{"formula": "beta-GaTe", "case": "Pt replacing Te, 1 out of 16", "xc": "HSE06+D3(BJ)", "calculated largest eigenvalue gap in the neighborhood of the Fermi level [eV]": 0.565, "calculated energy gap between occupied and unoccupied states [eV]": 0.565, "expt.": "GaTe (P63/mmc): smallest direct gap = 1.45 eV (film, optical transmission)"}